| Formula | Space group | Case | Functional | Remark | Result | experiment |
|---|---|---|---|---|---|---|
| LaYMgO₄ | No. 107 | - | HSEsol | - | net magnetization 0.00 μ_B/atom | - |
| LuMg₂Rh₂ | No. 139 | - | r²SCAN | - | net magnetization 0.00 μ_B/atom | - |
| cristobalite-type BAsO4 | I-4 | - | r²SCAN | - | average volume per atom 11.4 Å3/atom | volume 11.26 Å³/atom (diffraction) |
| Y₂HfSnW₂O₁₂ | No. 3 | (001) surface | r²SCAN | may be polar | E_surf 0.80 J/m^2 | - |